Computed values

Within PBEsol+SOC, Fe10SnSi (C2/m) is found to have a density of states within about 0.4 eV of the Fermi level of 0.850 states/eV per atom, a largest spin moment on one atom of 2.441 μB and a largest orbital moment on one atom, in size of 0.065 μB.
Within DFT (r2SCAN), Cs2SnCl5Br (I4mm) (on the lattice of Cs2GeCl5Br) is found to have a bulk modulus of 16 GPa.
Within DFT-PBEsol, IrCo<sub>3</sub> (P3m1, #156) is found to have a net magnetic moment of 1.24 μB/atom.
Pb<sub>2</sub>TeSe (P4/mmm, #123) was studied in DFT-PBEsol, where its density of states within about 0.2 eV of the Fermi level equals 0.730 states/eV per atom.
Within DFT-PBEsol, CoPt2Zn (P4mm) is found to have a net magnetic moment of 0.46 μB/atom.
Ru<sub>2</sub>ScSb<sub>2</sub> (I4/mmm, #139) was studied in LDA (VWN), where its density of states within about 0.2 eV of the Fermi level equals 0.570 states/eV per atom.
Within HSEsol, Pt<sub>5</sub>Au (C2/m, #12) (at a pressure of 16 GPa) is found to have a density of states within about 0.2 eV of the Fermi level of 0.980 states/eV per atom.
Fe4Co4N (I4/mmm) was studied in DFT-PBEsol, where its volume equals 10.4 Å³/atom.
Within DFT-PBEsol, Sn<sub>2</sub>RhNiLa (P4/nmm, #129) (biaxially strained by -3% in the (001) plane) (remark: doubtful) is found to have a density of states within about 0.2 eV of the Fermi level of 0.532 states/eV per atom.
C10H8N2S2 (P21/c) (at 0.5 GPa) was studied in r2SCAN+D4, where its volume equals 10.2 Å³/atom. When C10H8N2S2 (P21/c) at ambient pressure is measured, the volume is 10.94 Å³/atom (153 K, diffraction).
Al<sub>2</sub>Sc<sub>3</sub>Y<sub>3</sub>N<sub>8</sub> (R3m, #160) was studied in DFT-PBEsol (remark: doubtful: the gap is so narrow that the bands may be crossed or inverted), where its calculated smallest direct gap equals 0.765 eV.
Er<sub>2</sub>CCl<sub>2</sub> (P-3m1, #164) was studied in HISS, where its net magnetic moment equals 1.20 μB/atom.
TiCdCu2Se2Te2 (Fmm2, orthorhombic) was studied in PET-MAD-S 1.6 (machine-learned potential) (remark: without LO-TO splitting), where its highest zone-center phonon frequency equals 303 cm-1.
Ti<sub>2</sub>AlC (Cmmm, #65) was studied in DFT-PBEsol, where its density of states within about 0.2 eV of the Fermi level equals 0.752 states/eV per atom and its mean Fermi velocity equals 2.790 10⁵ m/s.
Within DFT (r2SCAN), GaTa<sub>3</sub>C<sub>2</sub> (P6<sub>3</sub>/mmc, #194) is found to have a formation energy of -0.66 eV/atom.
AlIrLu (P-62m, #189) was studied in DFT (r2SCAN), where its bulk modulus equals 139 GPa.
NiGe<sub>2</sub>P<sub>3</sub> (Cm, #8) was studied in PET-OMat-S (machine-learned potential), where its lowest optical phonon at the zone centre (negative if imaginary) equals 73.05 cm⁻¹.
LiTePSe (R3m, #160) was studied in DFT (r2SCAN), where its volume equals 26.6 Å³/atom.
In<sub>3</sub>CuLu<sub>4</sub> (P4/mmm, #123) was studied in DFT (r2SCAN), where its lattice constant a equals 3.409 Å, its lattice constant c equals 16.05 Å, its density equals 9.863 g/cm³, its mean distance to the nearest neighbour equals 3.100 Å, its shortest distance from Cu to its first shell of neighbours equals 2.915 Å and its longest distance from Cu to its first shell of neighbours equals 2.915 Å.
Within hybrid DFT (HSE06), Ni<sub>2</sub>Cd<sub>2</sub>MgO<sub>5</sub> (Cm, #8) is found to have a largest spin moment on one atom of 1.711 μB.
Within r2SCAN+rVV10, Ga<sub>2</sub>SeS (R3m, #160) is found to have a mean electron effective mass of 0.40 m_e.
Within hybrid DFT (HSE06), In<sub>5</sub>AgLa (P4/mmm, #123) (biaxially strained by -2.25% in the (001) plane) is found to have a calculated band gap of 0.00 eV.
Within DFT (r2SCAN), Ga<sub>2</sub>MnSbO<sub>8</sub> (Cmmm, #65) (at a pressure of 15 GPa) is found to have a longest distance from O to its first shell of neighbours of 1.979 Å and a change in volume of -5.973 %.
Within TASK, Ta5W3 (P4/mmm) (-2.4% uniaxial strain along [001]) is found to have a calculated band gap of 0.00 eV.